DFT results

Formula  Space group  Case  experimental value  Functional  Calculated G0W0 band gap used for the scissor correction of the spectrum [eV]
barium indium oxide (Ba₂In₂O₅)  Ima2  gap: G0W0, wavelength: 589, thickness: 500  optical gap = 2.94 eV (at an unstated temperature, by diffuse reflectance spectroscopy, on a polycrystal)  G0W0@r2SCAN  2.57
strontium niobium oxide Sr₃Nb₂O₈  R-3m  gap: G0W0, wavelength: 589, thickness: 500  -  G0W0@r2SCAN  6.47